Computed values

At the GGA-PBEsol level, cubic Mn2CoMg (space group F-43m, no. 216) (remark: not the ground state) shows a density of electronic states g(E) within roughly 0.2 eV on either side of the Fermi level of 0.748 states/eV per atom, a Fermi velocity averaged over the Fermi surface of 1.556 10⁵ m/s, a DOS spin polarization near E_F of 17.38 % and a largest local magnetic moment (spin contribution) of 3.269 Bohr magnetons.
According to r2SCAN+D3(BJ), monoclinic XeC2O4F2 (space group C2/m, no. 12) (at 1.5 gigapascals) has a volume per atom of 14.8 Å^3/atom.
According to GGA-PBEsol, CoPt6Mn5 (space group Cmmm) has a formation energy per atom of -0.22 eV atom⁻¹.
According to TPSSh, CuNCO (space group P21/m) (+1.5% biaxial strain in the (001) plane, other dimensions held) has a calculated lowest direct bandgap of 4.116 eV.
According to r²SCAN, triclinic ZnTl3AsSe4 (space group P1, no. 1) has a calculated bandgap energy of 0.34 eV.
According to r²SCAN, trigonal IrRu (space group P-3m1, no. 164) has a crystal density of 17.55 g cm⁻³, a mean NN distance of 2.658 Å, a lattice parameter along the a axis of 2.719 Å, a c-axis lattice parameter of 17.34 Å and a ⟨d_NN⟩ (Ir site, 12-fold coordination) of 2.715 Å.
At the LDA level, LuSi2 (space group I41/amd) (remark: doubtful: it includes the strain energy of another functional's geometry) shows a formation energy per atom of -0.49 eV atom⁻¹.
According to rVV10, monoclinic PdNb2Se6 (space group C2/m, no. 12) ((100) biaxial strain, ε = -1%) has a density of electronic states g(E) within roughly 0.2 eV on either side of the Fermi level of 0.205 states/eV per atom, an E_strained − E_unstrained of 1.415 meV atom⁻¹ and a mean in-plane normal stress in the tension-positive convention of -0.966 GPa.
At the MACE-MPA-0 (machine-learned potential) level, quaternary Heusler CrFeCoGe (space group F-43m, no. 216) ((001) biaxial strain, ε = +0.8%) shows an E_strained − E_unstrained of 0.477 meV atom⁻¹ and a mean in-plane normal stress in the tension-positive convention of 0.865 GPa.
At the GGA-PBEsol level, hexagonal CoNi3 (space group P-6m2, no. 187) ((0001) biaxial strain, ε = +1.5%) shows a volume per atom of 10.6 Å^3/atom.
According to AM05, rhombohedral SrBi2PbO6 (space group R3, no. 146) (remark: doubtful) has an average electron effective mass of 3.21 m_e.
When MnSi (P213) at ambient pressure is measured, the volume is 11.82 Å³/atom (diffraction). According to GGA-PBEsol, B20 manganese silicide (at 5 gigapascals) has a volume per atom of 10.9 Å^3/atom.